Benchmark for AgMnO2 (C2/m)

Band gap. Calculations give 0.55 eV with PBE, 1.09 eV with r2SCAN+U+rVV10, 0.88 eV with r2SCAN, 1.14 eV with r2SCAN+U and 2.40 eV with HSE06. Measurements give 1.43 eV (powder, indirect optical transition).